When trigonal In₃AlN₄ (space group P3m1) is calculated with GFN1-xTB (tight binding), the volume per atom is 16 Å³/atom. We ran PBE+D3(BJ) on SbI3Cl8 (space group P-1) (+0.5% uniaxial strain along [100]) (remark: doubtful) and found that its me* is 2.77 m_0. When 2H-CuGaO₂ (space group P6₃/mmc) is calculated with PBE, the volume per atom is 12 Å³/atom. When CuGaO2 (R-3m) is measured, the volume is 11.32 Å³/atom (diffraction). We ran rSCAN on Ti2V2Si3Ge (space group Pm) (remark: doubtful: it includes the strain energy of another functional's geometry) and found that its ΔEf is -0.5 eV/atom. We ran PBEsol on trigonal GeSi₃ (space group P3m1) and found that its lattice parameter a is 3.863 Å, its c lattice constant is 6.383 Å, its density ρ is 3.159 g/cm³ and its average distance from each atom to its closest neighbor is 2.367 Å. We ran optB88-vdW on monoclinic TiGe₂O₆ (space group C2) (-1.5% [001] uniaxial strain) and found that its theoretical direct band gap is 4.184 eV. When trigonal TiGeS₃Se (space group P3m1) is calculated with LDA (remark: doubtful: it includes the strain energy of another functional's geometry), the ΔEf is -1.0 eV/atom. We ran LDA on tetragonal NaBiS₂ (space group I4₁/amd) (+1.2% [100] uniaxial strain) and found that its volume per atom is 22 Å³/atom. When cubic Al₄AsN₃ (space group P-43m) is calculated with MACE-MPA-0+D3(BJ) (machine-learned potential), the ΔEf is -0.9 eV/atom. When orthorhombic DyV₂Fe₅Co₅ (space group Imm2) is calculated with PBE, the lattice parameter a is 4.643 Å, the b is 8.377 Å and the c lattice constant is 8.398 Å. When rhombohedral Li₂VNbO₆ (space group R3) is calculated with PBE, the volume per atom is 10 Å³/atom. We ran WC on orthorhombic YSc₂In₂N₅ (space group Imm2) (under biaxial strain of +1.6% in the (001) plane) and found that its theoretical band-gap energy is 1.2 eV. We ran PBEsol on monoclinic Ge₃TiO₈ (space group P2/m) and found that its static relative permittivity is 38. When orthorhombic SrVP₂ (space group Cmce) is calculated with rSCAN, the DOS within ~0.4 eV of EF is 0.499 states/eV per atom. When TiBiSc2O6 (space group R32) (at 6 GPa) is calculated with PBE (remark: doubtful), the DOS within ~0.2 eV of EF is 0.282 states/eV per atom and the spin polarization near EF is 34.32 %. We ran PBE on cubic Ru₈RhNi₇As₈ (space group Fm-3m) and found that its ΔEf is 0.0 eV/atom.